First-principles data

Calculations on the (110) surface of ScZrGa2 (Pmmm) (4.8 Å film) with DFT (PBEsol) yield an E_surf of 1.50 J/m².
With HSE06@PBE, we obtain for As₃Mg₆P (R-3m, #166) a calculated energy band gap of 1.37 eV.
With PBE+D3, we obtain for the (010) surface of orthorhombic MgGeN2 (Pna21) (16.6 Å film) a conduction band minimum below the vacuum level of 3.19 eV.
With DFT-LDA, we obtain for a neutral Va_O center (site 4 of 4) in Hf₃O₈Sn (P3m1, #156) (36-atom host supercell, chemical potentials taken from the elemental phases) a formation energy of 3.96 eV.
Calculations on a (100)-oriented surface of rock-salt GeTe (12.0-Å-thick slab) with DFT-LDA yield an average nearest-neighbor distance ⟨dNN⟩ of 2.735 Å, a slab thickness d between the centres of the outermost atoms of 8.879 Å and a shortest interatomic contact of 2.719 Å.
Calculations on a (110)-cut slab of FePt (thickness: approx. 8 Å) with DFT (r2SCAN) yield a net spin moment of 1.79 μB/atom.
Calculations on I substituting for Cl in matlockite-type BaFCl (P4/nmm) (1 in 8) with B3LYP yield a calculated widest band gap in the vicinity of the Fermi level of 6.692 eV and a calculated E_LUMO − E_HOMO of 6.692 eV.
Calculations on a (100)-oriented surface of Al₅V₂ (P4/mbm, #127) (13.4-Å-thick slab) with WC (remark: doubtful: it includes the strain energy of another functional's geometry) yield an E_surf of 2.10 J/m².
Calculations on a neutral Va_Co center (site 2 of 2) in Co₃NiSi₈ (Cmmm, #65) (24-atom host supercell, chemical potentials taken from the elemental phases) with DFT (PBE) yield a formation energy of 2.66 eV.
Calculations on the (11-20) surface of CaGa2P2 (P63/mmc) (3.9 Å film) with DFT (PBE) yield an average nearest-neighbor distance ⟨dNN⟩ of 2.405 Å, a slab thickness d between the centres of the outermost atoms of 2.037 Å and a shortest interatomic contact of 2.311 Å.
Calculations on a 2D sheet of Hf₃S₁₀Zr₂ (C2/m, #12) (1L nanosheet) with r²SCAN+D3(BJ) yield a conduction band minimum below the vacuum level of 5.20 eV.
Calculations on a neutral H interstitial in TiMo7N8 (P3m1) (32-atom cell) with DFT (r2SCAN) yield a maximum change in position of a host atom of 0.112 Å.
Calculations on a neutral Ge vacancy (site 1 of 10) in Ge13Si3 (Cm) (32-atom cell, Ge-rich) with DFT (PBE) (remark: doubtful) yield a formation energy of 2.07 eV.
With DFT-LDA, we obtain for a neutral Va_Sr center in HfO₆SnSr₂ (C2/m, #12) (30-atom host supercell, chemical potentials taken from the elemental phases) a formation energy of 9.74 eV.
With PET-OMAD-S (machine-learned potential), we obtain for TaNb2WO8 (P-1) a VRH shear modulus G of 104.5 GPa, an aggregate Young's modulus Y (VRH) of 276.2 GPa and a Γ-point frequency of the computational cell's topmost phonon branch of 704.9 cm^-1.
With HSEsol, we obtain for a (010)-oriented surface of Hf₃O₈Ti (Immm, #71) (10.0-Å-thick slab) a conduction band minimum below the vacuum level of 4.64 eV.
With DFT (r2SCAN), we obtain for the (010) surface of CoNiAl2 (Pmc21) (9.8 Å film) (remark: doubtful: it includes the strain energy of another functional's geometry) an E_surf of 2.07 J/m².
Calculations on ScNbB2 (Pmn21) with MACE-MPA-0 (machine-learned potential) yield a bulk elastic modulus of 190 GPa.
With RPBE, we obtain for F₄KY (R-3m, #166) a calculated widest band gap in the vicinity of the Fermi level of 7.432 eV and a calculated E_LUMO − E_HOMO of 7.432 eV.
With MACE-MPA-0 (machine-learned potential), we obtain for a (11-20)-oriented surface of C₂HfNb (R-3m, #166) (6.4-Å-thick slab) an E_surf of 2.84 J/m².
With PET-OMat-S (machine-learned potential), we obtain for SSe₇ (I4/mmm, #139) a Γ-point frequency of the computational cell's topmost phonon branch of 186.4 cm^-1.
With DFT (PBE), we obtain for a (001)-cut slab of GeMgMn (roughly 13 Å in thickness, outermost Mg sites occupied by Al) a net spin moment of 0.73 μB/atom.
With DFT (r2SCAN), we obtain for a neutral Si vacancy (site 3 of 4) in SnSi4C3Ge2 (P3m1) (30-atom cell, from the pure elements) a formation energy of 2.25 eV.
With rigid-ion Morse (force field), we obtain for MgSiO3 (C2/m) a VRH shear modulus G of 81.20 GPa, an aggregate Young's modulus Y (VRH) of 205.2 GPa, an isotropic Poisson ratio (VRH) of 0.264, a polycrystalline longitudinal sound velocity of 8.778 km s⁻¹, a shear sound speed (polycrystalline) of 4.972 km s⁻¹ and an elastic-constant Debye temperature TD of 760.3 K. In experiments on MgSiO3 (Pbca), the Debye temperature is 732 K (single crystal, from elastic constants, mean sound speed from measured single-crystal elastic constants). In experiments on MgSiO3 (bridgmanite, Pnma), the transverse speed of sound is 6.69 km/s. In experiments on MgSiO3 (enstatite, orthorhombic pyroxene), the shear modulus is 75.7 GPa (298 K, isotropic average). In experiments on MgSiO3 (orthorhombic), the Poisson's ratio is 0.216 (single crystal, 298 K, Hill average from single-crystal elastic constants, Brillouin scattering). In experiments on MgSiO3 (perovskite, Pnma), the longitudinal speed of sound is 11.04 km/s (298 K, Brillouin scattering). In experiments on MgSiO3 (phase not stated), the Young's modulus is 90 GPa (ceramic).
Calculations on C₂Ge₃Si₅ (I-4m2, #119) with PET-OMAD-S (machine-learned potential) yield a lowest optical phonon frequency at Γ (imaginary shown as negative) of 77.44 cm^-1.
Calculations on a (11-20)-oriented surface of GeNNa (P6₃mc, #186) (4.7-Å-thick slab) with DFT (PBE) yield an E_surf of 0.63 J/m².
With WC, we obtain for LaMnSi (P4/nmm, #129) a density of states within about 0.4 eV of the Fermi energy of 0.827 states/eV per atom, a spin polarization ratio near the Fermi energy of -47.06 % and a largest on-site spin moment of 1.932 Bohr magnetons. Measurements on LaMnSi (P4/nmm) find an ordered moment of 3.27 μB (for Mn, at 1.4 K, by neutron diffraction, on a polycrystal).
With MACE-MPA-0 (machine-learned potential), we obtain for SnGe (R-3m) a volume per atom of 28.9 Å^3/atom.
With EAM (force field), we obtain for a (311)-oriented surface of Al (10.9-Å-thick slab) an E_surf of 1.01 J/m². Measurements on Al (Fm-3m) find a mean surface energy of 1.1 J/m² (300 K, approximate).
With optB88-vdW, we obtain for a (10-10)-oriented surface of L11 CuNi (4.3-Å-thick slab) a density of states within about 0.2 eV of the Fermi energy of 1.346 states/eV per atom.
Calculations on the (11-20) surface of PdNiSi4 (R-3m) (7.9 Å film) with DFT (r2SCAN) yield a density of states within about 0.2 eV of the Fermi energy of 0.271 states/eV per atom.
With DFT (PBEsol), we obtain for a 2D sheet of 1T-SSeTi (P3m1, #156) (3L) (remark: doubtful: it includes the strain energy of another functional's geometry) a cleavage energy Ecl of 0.10 J/m².